With HSE06, we obtain for Al2Ba2Ga2S5Se3 (P1, #1) a computed band gap of 3.42 eV.

Calculations on Al2MgSe4 (P-42m, #111) with r2SCAN yield a computed band gap of 2.68 eV.

Calculations on CdInMgSnSr (C2, #5) with r2SCAN yield a computed band gap of 0.00 eV.

Calculations on KSnAs (R3m) with HSE06 yield a computed band gap of 1.06 eV. In experiments on KSnAs (P63mc), the band gap is 0.65 eV (powder, diffuse reflectance).

With HSEsol, we obtain for Co3Pt3Ru3TaV2 (P-1, #2) a computed band gap of 0.00 eV.

Calculations on Ti3Zn2In (P4/mmm) with r²SCAN-L yield a computed band gap of 0.00 eV.

Calculations on wurtzite indium antimonide with HSE06 yield a computed band gap of 0.33 eV. In the lab, InSb (ZnS type, F-43m) shows a band gap of 0.17 eV (298 K).

Calculations on Al7As6N (R3, #146) with HSE06 yield a computed band gap of 1.93 eV.

With r2SCAN, we obtain for HgSe2Te2Zn3 (Pm, #6) a computed band gap of 0.50 eV.

With MS2, we obtain for C3GeSi4 (I-42m, #121) a computed band gap of 0.39 eV.

Calculations on MgO4Zn3 (P-43m, #215) (-4.5% uniaxial strain along [001]) with WC yield a computed band gap of 1.28 eV. Measurements on MgO4Zn3 (alloy, P63mc) find a band gap of 3.83 eV (film, optical absorption).

With PBEsol, we obtain for AgScTa (P4/nmm, #129) a computed band gap of 0.00 eV.

Calculations on GdTaO4 (gadolinium tantalate) (P2/c, #13) (-1% biaxial strain in the (001) plane) with HSE06 yield a computed band gap of 5.74 eV.

Calculations on Ge2Si2VW (Amm2, #38) with HSE06 yield a computed band gap of 0.00 eV.

Calculations on B6NbW2 (R-3m, #166) with r2SCAN yield a computed band gap of 0.00 eV.

With HSE06, we obtain for Al4As3B2N3 (P3m1, #156) a computed band gap of 0.00 eV.

Calculations on FNaPbTe (P4/nmm, #129) (at 6 GPa) with HSE06 yield a computed band gap of 1.74 eV.

With GLLB-SC, we obtain for STeZn2 (P-4m2, #115) a computed band gap of 1.81 eV. In experiments on ZnS0.5Te0.5 (alloy), the band gap is 2.36 eV.

Calculations on TiIr2Al (Fm-3m) (on the lattice of TiCo2Al) with HSE06 yield a computed band gap of 0.00 eV.

With r2SCAN, we obtain for Ti2TaNbGe2 (P-4m2) a computed band gap of 0.00 eV.

With PBEsol0, we obtain for half-Heusler RhSnTa a computed band gap of 2.36 eV.

Calculations on L12 AlPt3 with HSE06 yield a computed band gap of 0.00 eV.

Calculations on SiC (silicon carbide) (Imm2, #44) (+3% biaxial strain in the (001) plane) with r2SCAN yield a computed band gap of 0.45 eV. Experimentally, unstrained SiC (4H, P63mc) has a band gap of 3.3 eV.

Calculations on AsCdGaS (R3m, #160) (+2% biaxial strain in the (0001) plane, other dimensions held) with rSCAN yield a computed band gap of 0.76 eV.

With optB88-vdW, we obtain for Mg3ZrTi2N6 (C2/m) a computed band gap of 0.60 eV.

Calculations on BrINbO (P1, #1) with LDA (remark: doubtful) yield a computed band gap of 0.58 eV.

With HSE12s+SOC, we obtain for Al2Ga5P3Sb4 (R3m, #160) (-3% biaxial strain in the (0001) plane) a computed band gap of 0.00 eV.

With HISS, we obtain for L12 Pd3Ti (+1.5% biaxial strain in the (111) plane) a computed band gap of 0.00 eV.

Calculations on V7Pt (Im-3m) with HSE06 yield a computed band gap of 0.00 eV.

Calculations on GePb2SSe2 (Imm2, #44) with PBEsol yield a computed band gap of 0.00 eV.

Calculations on Si6V2W (C222, #21) with HSE06 yield a computed band gap of 0.00 eV.

Calculations on TaP (tantalum phosphide) (Pnma, #62) with HISS yield a computed band gap of 0.00 eV. As measured, TaP (I41md) has a band gap of 0 eV (metallic, no gap).